First-principles data

YSc₂InN₄ (R3̄m, No. 166), -2.4% uniaxial strain along [0001]; r²SCAN; hole effective mass (harmonic mean over directions) 0.592 m₀
LaBiV₂O₈ (I4̄m2, No. 119); PBE+U; cell length a 7.474 Å; lattice parameter c 6.555 Å
NbCo2 (Fd-3m); WC; N(E) within ~0.2 eV of E_F 1.548 states/eV per atom
In₂B₂N₃As (Cm, No. 8); GGA-PBE; ΔE_f 0.13 eV atom⁻¹
In₃AlN₄ (R3m, No. 160), -3% biaxial strain in the (10-10) plane, other dimensions held; optB88-vdW; computed bandgap 0.44 eV
rocksalt titanium mononitride (Fm3̄m, No. 225), +4.5% shear strain between [001] and [110]; MEAM (force field) (remark: without LO-TO splitting); highest optical phonon frequency at Γ 547 cm⁻¹
Ni₂Ag₃Cu₂Ga (Pmmm, No. 47), at 3 GPa; GGA-PBE; volume 13.9 Å^3/atom
Na₆SbBi (P6̄m2, No. 187); GGA-PBE (remark: doubtful); Hill-averaged shear modulus G_H 11.07 GPa; Young's modulus (Voigt–Reuss–Hill average) 27.54 GPa; elastic tensor component C11 38.07 GPa; elastic tensor component C12 14.60 GPa; elastic tensor component C13 3.73 GPa; elastic tensor component C33 41.77 GPa
MnFeNi₆ (P4/mmm, No. 123), +1.6% uniaxial strain along [001]; GGA-PBE; net magnetization 1.25 μB per atom
LiInOTe (Pmm2), -0.75% biaxial strain in the (001) plane; r²SCAN (remark: doubtful: it relaxed to a cell whose proportions differ from the given one's by over 8%); lowest optical phonon frequency at Γ (imaginary shown as negative) 59.43 cm⁻¹
InAlSb₂ (P3m1, No. 156), +1.5% uniaxial strain along [11-20], other dimensions held; GGA-PBEsol; E(ε) − E(0) 1.798 meV/atom; uniaxial normal stress (compression negative) 1.195 GPa
IrInBi (F4̄3m, No. 216); PET-MAD-S 1.6 (machine-learned potential); B_0 100 GPa
VSnS₄ (Cmmm, No. 65), at 3 GPa; SCAN; N(E) within ~0.2 eV of E_F 0.253 states/eV per atom; spin polarization near the Fermi level 68.22 %; maximum local spin moment 1.300 μB
Al₂PBi (P3m1, No. 156); MS2 (remark: doubtful: it includes the strain energy of another functional's geometry); ΔE_f -0.19 eV atom⁻¹
Hg4Te3Se (P-43m), +1.6% uniaxial strain along [110]; PET-OMAD-S (machine-learned potential); volume 33.2 Å^3/atom
InCu₃O₂ (R3̄m, No. 166), +3.6% biaxial strain in the (0001) plane, other dimensions held; CHGNet 0.3.0 (machine-learned potential); E(ε) − E(0) 13.03 meV/atom; average in-plane stress (tensile positive) 3.671 GPa
cubic double perovskite Sr₂FeCoO₆; SCAN; computed bandgap 0.00 eV
ZrSiC₂ (P6₃mc, No. 186), -3% biaxial strain in the (0001) plane, other dimensions held; revPBE; hole effective mass (harmonic mean over directions) 0.558 m₀
Hg₃SeTe₂ (C222, No. 21); LDA (remark: doubtful: it includes the strain energy of another functional's geometry); ΔE_f -0.16 eV atom⁻¹
hexagonal diamond elemental silicon (P6₃/mmc, No. 194), +0.8% uniaxial strain along [0001]; GFN1-xTB (tight binding); hole effective mass (harmonic mean over directions) 0.381 m₀; E(ε) − E(0) 0.668 meV/atom; uniaxial normal stress (compression negative) 1.210 GPa; vs measured: unstrained Si (phase not stated): hole mass 0.56 m_e (4.2 K)
HfPtSe₂Te₂, two-dimensional (2D) nanosheet, -0.75% biaxial strain in its plane; GGA-PBEsol; computed bandgap 0.00 eV
β-HGaO₂; HSE06@PBE; computed smallest valence-to-conduction band gap at the same k-point 4.581 eV; vs measured: HGaO2 (Pnma): band gap 4.9 eV (nanostructure, UV-vis absorption)
Zn2SSe (P-4m2), +1.5% biaxial strain in the (001) plane; HSE06@PBE; computed smallest valence-to-conduction band gap at the same k-point 2.448 eV
C2S (P3̄m1, No. 164); r²SCAN; volume 13.0 Å^3/atom; vs measured: Ca2SiO4 (P21/c): volume 12.38 Å³/atom (diffraction)